compound & symmetry & case & functional & remark & result & expt. \\
\hline
MgO & P4$_{2}$/mnm & ε_[001] = -2%, uniaxial & DFT-PBE & - & calculated minimum vertical band gap 3.462 eV & unstrained MgO (Fm-3m): band gap = 7.8 eV \\
MoSSe & P-6m2 & - & DFT (LDA) & - & frequency of the lowest Γ-point optical mode (negative values denote imaginary frequencies) 32.26 cm^-1 & - \\
LaPO$_{4}$ & I4$_{1}$/amd & - & DFT-r2SCAN & - & calculated minimum vertical band gap 5.744 eV & LaPO4 (P21/c): band gap = 8.7 eV \\
Na2ZnHfO4 & C2/m & +1.2% shear strain between [010] and [100] & DFT-r2SCAN & without LO-TO splitting & maximum zone-center phonon frequency (no LO-TO splitting) 620 cm^-1 & - \\
PbGeSi$_{4}$N$_{8}$ & I$\bar{4}$ & - & GFN1-xTB (tight binding) & - & elastic constant C$_{13}$ 118.7 GPa; elastic constant C$_{33}$ 238.6 GPa; elastic constant C$_{44}$ 92.58 GPa; Hill-averaged Poisson ratio 0.291; longitudinal sound velocity v$_{l}$ (polycrystalline) 7.179 km s⁻¹; polycrystalline transverse sound velocity 3.896 km s⁻¹ & - \\
LiVS$_{3}$ & R3c & - & DFT-PBE & - & theoretical density 2.891 g/cm3; mean NN distance 2.239 Å; cell length a 6.149 Å; lattice constant c 16.22 Å; average of the 3 shortest interatomic distances from the V site 2.178 Å & - \\
Al$_{2}$TeSe & R3m & in the Ga$_{2}$TeSe lattice & HSEsol & - & calculated minimum vertical band gap 1.550 eV & - \\
HfZrC$_{2}$ & R$\bar{3}$m & - & DFT-PBEsol & - & density of states N(E) averaged over approximately E$_{F}$ ± 0.2 eV 0.148 states/eV per atom & - \\